{"formula": "AgCd2AlTe4", "sg": "I-42m", "xc": "DD-r2SCANH with spin-orbit coupling", "calculated band gap [eV]": 1.90}
{"formula": "LuBi(BO3)2", "sg": "R-3", "xc": "GW (G0W0@r2SCAN)", "calculated band gap [eV]": 5.92}
{"formula": "NbCrCo", "sg": "Amm2", "xc": "r2SCAN meta-GGA", "calculated band gap [eV]": 0.00}
{"formula": "ScGaO3", "sg": "P63/mmc", "xc": "HSE06 hybrid DFT", "calculated band gap [eV]": 4.71}
{"formula": "Zr3SnO8", "sg": "P1", "xc": "evGW0", "calculated band gap [eV]": 5.72}
{"formula": "PbTe", "sg": "P63/mmc", "xc": "HSE06 hybrid DFT", "remark": "without spin-orbit coupling", "calculated band gap [eV]": 0.38, "experiment": "PbTe (phase not stated): band gap 0.32 eV (290 K, direct, at L point)"}
{"formula": "NaSr3SbO6", "sg": "R-3c", "xc": "r2SCAN meta-GGA", "calculated band gap [eV]": 3.81}
{"formula": "Ca2HfO4", "sg": "Pbam", "xc": "HSE06 hybrid DFT", "calculated band gap [eV]": 5.48}
{"formula": "rock-salt quicklime", "sg": "Fm-3m", "xc": "HSE06 hybrid DFT", "calculated band gap [eV]": 5.31, "experiment": "band gap 6.9 eV (direct, optical)"}
{"formula": "Ruddlesden-Popper Sr2SnO4", "sg": "I4/mmm", "xc": "HSE06 hybrid DFT", "calculated band gap [eV]": 4.57, "experiment": "Sr2SnO4 (Cmce): optical gap 4.6 eV (roughly, at an unstated temperature, by optical absorption)"}
{"formula": "NaInW2O8 (sodium indium tungstate)", "sg": "P2/c", "xc": "HSE06 hybrid DFT", "calculated band gap [eV]": 4.78}
{"formula": "Ca4NiCo3Si8O24", "sg": "P1", "xc": "HSE06 hybrid DFT", "calculated band gap [eV]": 4.75}